DFT results

HSE06 predicts that monoclinic Ta2IrNi8 [C2/m] (+1.5% biaxial strain in the (001) plane, other dimensions held) has a calculated E_gap of 0.00 eV.
HSE06 predicts that Ga4SiC4 [P63mc] has a calculated E_gap of 1.71 eV.
HSE12 gives HSF [P212121] a calculated E_gap of 3.95 eV.
HSE06 gives orthorhombic HfRhPb [Pnma] (+1.5% uniaxial strain along [100]) a calculated E_gap of 0.00 eV.
Measurements on PbS0.5Se0.5 (alloy, Fm-3m) find a band gap of 0.33 eV (300 K). WC predicts that tetragonal ordered PbS0.5Se0.5 [P4/mmm] has a calculated E_gap of 0.19 eV.
HSE06 gives monoclinic NbZrW2C4 [P2/m] (on the lattice of HfZrW2C4) a calculated E_gap of 0.00 eV.
HSE06 gives cubic CoPd7 [Fm-3m] (on the lattice of CoFe7) a calculated E_gap of 0.00 eV.
rSCAN predicts that rhombohedral Sr2BiSbO6 [R-3] (at 8 GPa) has a calculated E_gap of 2.86 eV.
LAK predicts that trigonal Ti2SnS3Se3 [P3m1] (-1.5% uniaxial strain along [1-100]) has a calculated E_gap of 0.00 eV.
PBEsol predicts that rhombohedral FeCoPt5 [R3m] has a calculated E_gap of 0.00 eV.
r2SCAN predicts that orthorhombic Al3N2P [Cmc21] (on the lattice of Ga3N2P) has a calculated E_gap of 3.23 eV.
HISS gives tetragonal Pb2MgSeTe2 [I4/mmm] a calculated E_gap of 1.29 eV.